Simulation summary

| Compound | Space group | System | Theory | Remark | Result | expt. |
|---|---|---|---|---|---|---|
| Rh2O3 | R-3c | (0001) surface, 4.7 Å film | DFT-PBE | - | surface energy 1.15 J/m2 | - |
| ordered WSe1.5Te0.5 | C2/m | 2D form, 2-layer | HSE06@PBE | - | ionization potential 4.62 eV | - |
| ordered Mg0.5Zn0.5O | C2/m | - | DFT-r2SCAN | - | lattice constant a 15.57 Å; lattice constant b 2.998 Å; lattice constant c 5.183 Å | - |
| ordered In0.5Ga0.5P0.5Sb0.5 | R3m | (11-20) surface plane, d_slab = 4.3 Å | DFT-PBE | - | electron affinity 3.67 eV | - |
| AlB2-type TiB2 | P6/mmm | (11-20) surface, 10.6 Å film | DFT (LDA) | doubtful: it includes the strain energy of another functional's geometry | surface energy 4.80 J/m2 | - |
| rock-salt NaBr | Fm-3m | - | PBEsol+D3(BJ) | - | calculated widest gap near the Fermi level 4.074 eV; calculated gap between filled and empty levels 4.074 eV | optical gap 6.7 eV (lowest absorption peak) |
| BN | P-6m2 | 2D form, 1-layer-thick film | DFT (LDA) | - | electron affinity 1.48 eV | BN (cubic, F-43m): electron affinity -0.3 eV |
| ordered Ti0.6Zr0.4N | C2/m | - | optB86b-vdW | doubtful: the k-mesh, or the interpolation on it, may be too coarse | density of states within about 0.4 eV of the Fermi level 0.411 states/eV per atom | - |
| ordered Hg0.5Zn0.5Te | R3m | - | DFT-PBEsol | - | formation energy -0.25 eV/atom | - |
| HfTaC2 | P4/mmm | O_C (next to 2 Hf and 4 Ta), substitution level 1/16 | DFT-PBEsol | doubtful | substitution energy -3.04 eV | - |
| MoSi2 | - | (001)-oriented slab, around 8 angstroms thick, outermost silicon swapped out for germanium | rev-vdW-DF2 | - | work function 4.77 eV | - |
| Y2O3 | R-3c | - | WC | - | calculated band gap 4.41 eV | Y2O3 (Ia-3): band gap 5.6 eV (approximate value) |
| MnFeCo2B2 | Fmm2 | - | DFT-PBEsol | - | volume 8.5 Å³/atom | - |
| ordered Sr0.5Ca0.5RuO3 | I-42m | - | DFT-r2SCAN | - | density of states within about 0.4 eV of the Fermi level 0.295 states/eV per atom; spin polarisation near the Fermi level -79.40 %; largest spin moment on one atom 1.442 μB | - |
| cubic BaZrO3 | Pm-3m | neutral Va_O, relative to the pure elements, supercell of 40 atoms | DFT-PBE | - | formation energy 6.50 eV | - |
| CdBiS2Cl | Pnma | (001) surface plane, d_slab = 6.3 Å | SevenNet-0 (machine-learned potential) | - | surface energy 0.31 J/m2 | - |
| LuNi2B2C | I4/mmm | - | SCAN | - | density of states within about 0.2 eV of the Fermi level 0.472 states/eV per atom | - |
| Sb8Te4SeS7 | Pm | - | PBE+D3(BJ) | - | calculated band gap 0.45 eV | - |
| TiRuNiGa | P4mm | (110) surface plane, d_slab = 6.5 Å | DFT-PBE | - | density of states within about 0.2 eV of the Fermi level 0.493 states/eV per atom | - |
| SnSeTe | - | As_Se in a sheet, x_As = 8.33% | DFT-PBEsol | - | height between the outermost atoms 3.535 Å; mean distance from the doped site to its 3 nearest neighbours 2.687 Å; change in area per atom -0.637 % | - |
| MoSeTe | Pm | 2D form, 2-layer | rSCAN | - | calculated band gap 1.12 eV | - |
| Zn2NCl | R3m | - | PET-OMat-S+D3(BJ) (machine-learned potential) | - | volume 16.6 Å³/atom | - |
| zeta-Nb4C3 | - | (11-20) surface plane, d_slab = 4.7 Å | DFT-PBE | - | calculated band gap 0.00 eV | - |
| GaS | R-3m | 2D form, 3-layer | PBE+D3 | - | ionization potential 5.79 eV | GaS (P63/mmc): ionisation energy 6.5 eV |
| Sc3InGa2N6 | C2/m | - | DFT-PBE | doubtful: it includes the strain energy of another functional's geometry | energy of mixing from ScInN2 and ScGaN2 in the R-3m structure 18.22 meV/atom | - |
| Sc2InN3 | Immm | - | DFT-r2SCAN | - | calculated band gap 1.55 eV | - |
| Mn3W | Fm-3m | - | DFT-PBEsol | - | density 12.01 g/cm³; mean distance to the nearest neighbour 2.502 Å; lattice constant a 5.778 Å; mean distance from W to its 8 nearest neighbours 2.502 Å; mean distance from Mn to its 8 nearest neighbours 2.502 Å | - |
| alpha-V2O5 | Pmmn | (010) surface, 11.5 Å film | DFT-HSE06 | - | electron affinity 5.05 eV | V2O5 (Pmmn): electron affinity 6.46 eV |
| Ga4Al2P5As | Pmm2 | neutral Ga_P (site 5 of 5), relative to the pure elements, supercell of 48 atoms | MACE-MPA-0+D3(BJ) (machine-learned potential) | - | formation energy 2.03 eV | - |
| MgO | Fm-3m | - | GLLB-SC | - | calculated smallest direct gap 8.398 eV | band gap 8.0 eV (NaCl type) |
| ordered ScGa0.5Al0.5Se3 | R3 | - | DFT-PBEsol | - | formation energy -1.09 eV/atom | - |
| TiSi | Cmmm | - | DFT-PBEsol | - | density of states within about 0.4 eV of the Fermi level 0.596 states/eV per atom | - |